Simulation summary

## CrLiRbO<sub>4</sub> in P6<sub>3</sub>, no. 173
evGW@r2SCAN results
computed maximum gap around the Fermi energy: 7.346 eV
computed E<sub>LUMO</sub> − E<sub>HOMO</sub>: 7.346 eV

## ordered Sn<sub>0.25</sub>Si<sub>0.75</sub> in Cm, no. 8, neutral antisite Si on the Sn sublattice (SiSn), 40-site supercell
hybrid DFT (HSE06) results
computed maximum gap around the Fermi energy: 0.751 eV
computed E<sub>LUMO</sub> − E<sub>HOMO</sub>: 0.751 eV

## SnHf<sub>2</sub>SSe<sub>5</sub> in P3m1, no. 156, Sn-site Al (AlSn), site fraction 1/4
DFT (PBEsol) results
remark: doubtful
computed maximum gap around the Fermi energy: 0.310 eV

## CdHgZn2Se4 in P1, neutral Hg vacancy, 32-atom cell
DFT (PBEsol) results
computed maximum gap around the Fermi energy: 0.468 eV
computed E<sub>LUMO</sub> − E<sub>HOMO</sub>: 0.000 eV

## CsHF in C2/m, no. 12, neutral missing F atom (VF), 24-site supercell
hybrid DFT (HSE06) results
computed maximum gap around the Fermi energy: 5.771 eV
computed E<sub>LUMO</sub> − E<sub>HOMO</sub>: 0.616 eV
cell spin magnetic moment: 1 μB
largest on-site spin moment: 0.024 μB

## Mg5ZnO6 in R32, P substituting for O (site 1 of 3), 1 in 24
hybrid DFT (HSE06) results
remark: doubtful
computed maximum gap around the Fermi energy: 1.557 eV

## Y2ScAlO6 in R-3
GW (G₀W₀@HSE06) results
computed maximum gap around the Fermi energy: 6.878 eV
computed E<sub>LUMO</sub> − E<sub>HOMO</sub>: 6.878 eV

## Ag<sub>6</sub>SiSO<sub>8</sub> in I4<sub>1</sub>/amd, no. 141, Ag-site Ta (TaAg) (5-fold site), site fraction 1/12
r2SCAN+D3(BJ) results
computed maximum gap around the Fermi energy: 0.233 eV
computed E<sub>LUMO</sub> − E<sub>HOMO</sub>: 0.000 eV

## ordered Ga<sub>2.5</sub>Al<sub>0.5</sub>N<sub>2</sub>P in R3, no. 146, neutral native N interstitial (N<sub>i</sub>), 24-site supercell
hybrid DFT (HSE06) results
computed maximum gap around the Fermi energy: 1.464 eV
computed E<sub>LUMO</sub> − E<sub>HOMO</sub>: 1.464 eV
cell spin magnetic moment: 1 μB
largest on-site spin moment: 0.378 μB

## NaLaCoWO6 in P21/m
SOGGA results
remark: doubtful
computed maximum gap around the Fermi energy: 0.870 eV

## Al<sub>2</sub>B<sub>2</sub>P<sub>3</sub>Sb in R3m, no. 160, neutral missing P atom (VP) (site 3 of 3), 32-site supercell
B1WC results
remark: doubtful
computed maximum gap around the Fermi energy: 0.753 eV
computed E<sub>LUMO</sub> − E<sub>HOMO</sub>: 0.753 eV

## Ba2ScTaO6 in Amm2, neutral O interstitial, 30-atom cell
hybrid DFT (HSE06) results
remark: doubtful: the cells may differ in a second way, such as a distortion that only some of them made, so their differences needn't come from the stated change
computed maximum gap around the Fermi energy: 2.615 eV
computed E<sub>LUMO</sub> − E<sub>HOMO</sub>: 2.615 eV
experiment: undoped Ba2ScTaO6 (Fm-3m): band gap = 4.66 eV (powder, diffuse reflectance)

## CdCu<sub>2</sub>GeTe<sub>4</sub> in I-42m, no. 121, Cd-site Mo (MoCd), site fraction 1/5
r2SCAN50 results
remark: doubtful
computed maximum gap around the Fermi energy: 1.996 eV
computed E<sub>LUMO</sub> − E<sub>HOMO</sub>: 1.996 eV
cell spin magnetic moment: 2 μB

## Hf<sub>2</sub>PbCaO<sub>6</sub> in Imm2, no. 44, Ca-site Sr (SrCa), site fraction 1/4
r2SCAN+rVV10 results
computed maximum gap around the Fermi energy: 3.806 eV
computed E<sub>LUMO</sub> − E<sub>HOMO</sub>: 3.806 eV

## delafossite copper indium oxide
r2SCAN+D3(BJ) results
computed maximum gap around the Fermi energy: 0.712 eV
computed E<sub>LUMO</sub> − E<sub>HOMO</sub>: 0.712 eV

## YGa2AlN4 in Pmm2, S substituting for N (next to 2 Al and 2 Ga), 6.25% S
r2SCAN+SOC results
computed maximum gap around the Fermi energy: 1.962 eV
computed E<sub>LUMO</sub> − E<sub>HOMO</sub>: 0.000 eV